First-principles data

Q: What does DFT (PBEsol) give for MoNi3 (space group Pmmm, orthorhombic)?
A: The cell volume per atom is 11.5 Å³/atom.
Experimentally, MoNi3 (Pmmn) has a volume of 11.90 Å³/atom (diffraction).

Q: What does DFT (PBEsol) give for As2O2Te (space group I4/mmm, tetragonal)?
A: The cell volume per atom is 15.4 Å³/atom.

Q: What does hybrid DFT (HSE06) give for SrIrCuZn (space group R3m) (-1% uniaxial strain along [1-100])?
A: The theoretical band gap is 0.00 eV.

Task: estimate the DFT (PBEsol) result for Ti2AlN (space group P63/mmc) (+1% biaxial strain in the (0001) plane).
Answer: min. optical phonon freq. at Γ (imag. as negative) 105.8 cm⁻¹

Task: estimate the hybrid DFT (HSE06) result for Al3NP2 (space group P6_3mc, hexagonal) (at 5 GPa).
Answer: cell volume per atom 16.1 Å³/atom

Q: What does HSE06+D3(BJ) give for In3GaTe2Se2 (space group Cm, monoclinic)?
A: The theoretical band gap is 0.92 eV.

Task: estimate the HSE03+SOC result for strontium pyrotantalate (space group C2/m, monoclinic).
Answer: cell volume per atom 17.8 Å³/atom
Experiment gives Sr2Ta2O7 (Cmc21) a volume of 13.84 Å³/atom (diffraction).

Task: estimate the AM05 result for Cu2CdSnSeTe3 (space group Cm).
Answer: density of states within about 0.2 eV of the Fermi energy 0.057 states/eV per atom